DFT results

Q: What does RS-DDH give for SrPb5Te6 (space group C2/m) (at 1.5 GPa)?
A: The calculated E_g^dir is 1.332 eV.

Q: What does r2SCANh give for Al₂N₃Sc (space group Immm)?
A: The calculated E_g^dir is 3.540 eV.

Q: What does GW (G0W0@PBEsol) give for HgK₂Te₂ (space group I4/mmm)?
A: The calculated E_g^dir is 3.016 eV and the 50th-percentile optical transition energy is 6.043 eV.

Q: What does DD-RSH-CAM give for Cs₃Cu₂P₂Rb (space group Pm) (-1.2% (100) biaxial strain)?
A: The calculated E_g^dir is 2.158 eV.

Task: estimate the B3PW91 result for Ba₄SrTe₅ (space group R3̄m) (+1.2% axial strain in the [0001] direction).
Answer: calculated E_g^dir 3.229 eV

Q: What does DD-r2SCANH give for SnI2 (space group P3m1)?
A: The calculated E_g^dir is 2.721 eV.
In experiments on SnI2 (layered 2H-PbI2 type (1T) monolayer, P-3m1), the band gap is 2.94 eV (monolayer, film, scanning tunnelling spectroscopy).

Task: estimate the r2SCANh result for AsRbZn (space group P6₃/mmc) (using the KZnAs cell parameters).
Answer: calculated E_g^dir 1.527 eV

Task: estimate the DD-r2SCANH result for ZrPtGe (space group F-43m) (-4.5% biaxial strain in the (001) plane, other dimensions held).
Answer: calculated E_g^dir 2.454 eV